Crystal & Space group & Case & Method & Remark & Result & observed \\
\hline
hcp Y & P63/mmc & (11-20) surface, 7.2 Å film & PBEsol & - & work function 2.99 eV & Y (P63/mmc): work function = 3.2 eV (polycrystal) \\
hexagonal diamond elemental tin & P6$_3$/mmc, no. 194 & (0001) slab, 15.1-Å-thick slab passivated with hydrogen & PBE & doubtful: the gap is so narrow that the bands may be crossed or inverted & computed min. direct gap 0.024 eV & bulk Sn (Fd-3m): band gap = 0 eV (at an unstated temperature) \\
KHg2 & - & (110) film, about 9 Å thick, with Ag for the outermost Hg & r2SCAN & doubtful & DOS within ~0.2 eV of E$_F$ 0.426 states/eV per atom & - \\
AgMg & R-3m, no. 166 & (11-20) slab, t$_{film}$ = 8.9 Å & WC & - & DOS within ~0.2 eV of E$_F$ 0.368 states/eV per atom & - \\